Measurements on TaN (phase not stated) find a bulk modulus of 288 GPa. PET-OMat-S (machine-learned potential) gives TaN (P63/mmc) a B0 of 337 GPa.
In experiments on TiN (Fm-3m), the bulk modulus is 277 GPa. PBE gives osbornite (TiN) a B0 of 277 GPa.
SevenNet-0 (machine-learned potential) predicts that AuGaAl (F-43m) has a B0 of 83 GPa.
EAM (force field) predicts that NiPd (P-6m2) has a B0 of 152 GPa.
Experiment gives AlN (Fm-3m) a bulk modulus of 295 GPa (powder, diamond anvil cell equation of state). MACE-MPA-0 (machine-learned potential) predicts that B1 AlN has a B0 of 249 GPa.
SevenNet-0 (machine-learned potential) predicts that V4FeS8 (F-43m) has a B0 of 74 GPa.
PBE gives TiCo2Be (Fm-3m) a B0 of 191 GPa.
When unstrained HgSe (F-43m) is measured, the bulk modulus is 53.8 GPa. PBEsol predicts that wurtzite HgSe (P63mc) (keeping the CdSe lattice) has a B0 of 61 GPa.
GFN1-xTB (tight binding) predicts that Ti4CN3 (C2/m) has a B0 of 243 GPa.
SevenNet-0+D3(BJ) (machine-learned potential) gives Sn2PtS5Se (Cm) a B0 of 44 GPa.
MACE-MPA-0+D3(BJ) (machine-learned potential) predicts that Ba2ZrSnO6 (P4/mmm) has a B0 of 144 GPa.
r2SCAN gives YHg (Pm-3m) (keeping the CaHg lattice) a B0 of 60 GPa.